DFT results

[PBE] TaW4Nb3 (Cmmm, No. 65), shear strain of +2.25% between the [001] and [010] directions: computed band gap Eg = 0.00 eV
[AM05] Hf2NbC2N (P3m1, No. 156): computed band gap Eg = 0.00 eV
[PBE] ScGaAl2N4 (P-42m, No. 111): computed band gap Eg = 2.89 eV
[revTPSS] GaAl3As4 (Pmm2, No. 25): computed band gap Eg = 1.45 eV [lab value: Ga0.25Al0.75As (alloy, F-43m): band gap 2.0 eV (300 K, indirect, Schottky barrier photoresponse)]
[vdW-DF-cx] Ru3RhAl4 (Im-3m, No. 229): computed band gap Eg = 0.00 eV
[revPBE] Ta2Si (ditantalum silicide) (I4/mcm, No. 140): computed band gap Eg = 0.00 eV [lab value: band gap 0 eV (metallic, no gap)]
[PBE] BiMn2SbO6 (R3, No. 146): computed band gap Eg = 0.00 eV
[HSE06] CrOCl (chromium(III) oxychloride) (P2/c, No. 13): computed band gap Eg = 4.19 eV [lab value: CrOCl (Pmmn): band gap 2.8 eV (bulk)]
[HSEsol] epsilon-iron monosilicide (P213, No. 198) (remark: doubtful: the k-points may have missed a band edge, or a crossing of bands): computed band gap Eg = 1.43 eV [lab value: band gap 0.04 eV (approximate, correlated semiconductor, low-temperature gap)]
[SCAN] YO (yttrium monoxide) (F-43m, No. 216), (110)-plane biaxial strain: -1%: computed band gap Eg = 0.00 eV
[LAK] B4Ge (R-3m, No. 166): computed band gap Eg = 0.00 eV
[PBEsol] Ti6BSi2 (P-62m, No. 189): computed band gap Eg = 0.00 eV
[PBEsol] HfZr3C4 (P4/mmm, No. 123): computed band gap Eg = 0.00 eV
[LDA] RuVO4 (Cmmm), -1% biaxial strain in the (001) plane: computed band gap Eg = 0.00 eV
[LDA] Mo2Se3Te (P3m1, No. 156), (0001)-plane biaxial strain: +1.5%: computed band gap Eg = 0.46 eV [lab value: Mo2Se3Te (alloy, P63/mmc): optical gap 1.42 eV (1 layer, photoluminescence peak)]
[PBE] TaWO4 (P-421m, No. 113): computed band gap Eg = 0.00 eV
[HSE06@PBE] AlBN2 (P-6m2, No. 187): computed band gap Eg = 3.78 eV
[revPBE] Ti2Pt2SiGe (P-4m2, No. 115), (001)-plane biaxial strain: +1.6%: computed band gap Eg = 0.76 eV
[HSE06@PBE] Pb2SnZrO6 (P4/mmm): computed band gap Eg = 3.57 eV
[LDA] rutile manganese(II) fluoride (P42/mnm, No. 136): computed band gap Eg = 2.04 eV [lab value: band gap 9.0 eV (rutile)]
[HSE06@PBE] Cd2ZnS2Se (Imm2, No. 44), (010)-plane biaxial strain: -1.6%: computed band gap Eg = 1.73 eV
[PBE] LaYN2 (P-1, No. 2) (remark: doubtful: the gap is so narrow that the bands may be crossed or inverted): computed band gap Eg = 0.08 eV
[PBEsol] CoAl (cobalt aluminide) (C2/m, No. 12): computed band gap Eg = 0.00 eV [lab value: CoAl (Pm-3m): band gap 0 eV (metallic, no gap)]
[SCAN] PdNiSi2 (Pmn21, No. 31): computed band gap Eg = 0.00 eV